First-principles data

Rb2Sb2OSe3 [#1] / r²SCAN / theoretical smallest direct gap: 2.324 eV
scheelite-type LuVO4 [I41/a], +1.6% biaxial strain in the (001) plane, other dimensions held / r²SCAN+rVV10 / theoretical smallest direct gap: 3.034 eV [expt.: unstrained LuVO4 (I41/amd): band gap = 3.79 eV (normal-incidence reflectance maximum)]
ScInAl2N4 [#156], ε = -3% along [0001], all other strain components zero / GGA-PBEsol / energy relative to the unstrained cell: 9.835 meV/atom / uniaxial stress, positive in tension: -8.078 GPa
MnAg6Pt2 [#71], NM calculation / GGA-PBEsol / lattice constant a: 4.075 Å / lattice constant b: 8.168 Å / lattice constant c: 8.436 Å / density: 12.92 g/cm³ / mean distance to the nearest neighbour: 2.667 Å
Pb2SnTiO6 [#123] / r²SCAN / hole mass (harmonic mean over directions): 0.516 m_e / median energy of the optical transitions: 6.183 eV
Rb4HfSe4 [#121], at the lattice parameters of Rb4HfS4 / GGA-PBEsol / theoretical smallest direct gap: 2.410 eV
FeRuPt4Ni4 [#99] / HSE / volume: 13.3 Å³ per atom
NpPt2Ge2 [#139] / BEEF-vdW (remark: not the ground state) / theoretical band gap: 0.00 eV